First-principles data

Compound & Space group & Functional & Result & observed \\
\hline
TaMoCo5Pt & P4/mmm & MGGAC & net spin moment 0.28 μ_B/atom & - \\
Hf2NbVO8F2 & Cm & r2SCAN & cell volume per atom 16.3 Å³ per atom & - \\
GdMoO4 & I4_1/amd & MACE-MPA-0 (machine-learned potential) & shear modulus (VRH average) 28.95 GPa; Young's modulus (Voigt–Reuss–Hill average) 79.91 GPa; C11 130.7 GPa; C12 89.86 GPa; C13 86.31 GPa; C33 251.2 GPa & - \\
P & P2/m & vdW-DF & cell volume per atom 22.9 Å³ per atom & P (Cmce): volume = 19.03 Å³/atom (293 K, diffraction) \\